formula	space group	functional	E_f [eV atom⁻¹]	experimental value
Ni3ZrGe2	C2/m, #12	r²SCAN+rVV10	-0.6	-
Bi2Ge2S5	P-3m1, #164	rev-vdW-DF2	-0.3	-
pyrite-type CdS2	-	DFT-HSE06	-0.4	-
CdAg2SiTe3Se	Cm, #8	DFT-HSE06	-0.3	-
δ′-NbN	P63/mmc	DFT-r2SCAN	-1.3	NbN (phase not stated): formation enthalpy -56.2 kcal/mol, or -1.22 eV/atom (298 K)
GdB	Cmcm, #63	DFT-r2SCAN	-0.4	-
Mn4Al11	P-1	DFT-r2SCAN	-0.2	formation enthalpy -318.1 kJ/mol, or -0.2198 eV/atom
LiSiBO4	I-4, #82	DFT-HSE06	-2.7	-
InTeS	P2_1/c, #14	r²SCAN+rVV10	-0.5	-
TaCu2TlS4	Ama2, #40	r²SCAN+rVV10	-0.7	-
GaInCu2Te4	I-4, #82	HSE06+D3	-0.3	-
ReTi3	Fm-3m, #225	DFT-r2SCAN	-0.2	-
AuGeAs	C2, #5	r²SCAN+rVV10	-0.1	-
Ga4GeAs2Te	I-42m, #121	r²SCAN+rVV10	-0.3	-
MnLiCl3	R-3, #148	r²SCAN+U+rVV10	-1.8	-
Bi2GaIn	P-4m2, #115	r²SCAN+rVV10	0.0	-
Pt3BaSi	P4mm, #99	DFT-r2SCAN	-0.9	-
InAg3Rb2	Pmma, #51	DFT-r2SCAN	-0.1	-
Ru2GeP	P21/m	DFT-r2SCAN	-0.5	-
MoMg3N4	Pmn2_1, #31	DFT-r2SCAN	-1.0	-
Sn2Zn2SbP3	C2, #5	r²SCAN+rVV10	-0.2	-
Cr23C6-type Fe23B6	-	DFT-r2SCAN	-0.1	-
BaN3Cl	P2_1/m, #11	DFT-r2SCAN	-1.1	-
Rh2Ti	Cmmm, #65	DFT-r2SCAN	-0.8	-
Hg3As2O8	P2_1/c, #14	DFT-r2SCAN	-0.9	formation enthalpy -1271 kJ/mol (298 K)
Ti4Mn2Si5	Ibam	DFT-r2SCAN	-0.7	-
InCu2BS4	I-4, #82	B3LYP	-0.5	-
HoSe2	P4/nmm, #129	r²SCAN+rVV10	-1.8	-
Sn2TlSe3	P-3m1, #164	r²SCAN+rVV10	-0.5	-
chalcopyrite AlCuSe2	I-42d, #122	DFT-r2SCAN	-0.8	-
NbScGe	I4/mmm, #139	DFT-r2SCAN	-0.7	-
Cd4CaO5	P-6m2, #187	DFT-r2SCAN	-1.6	-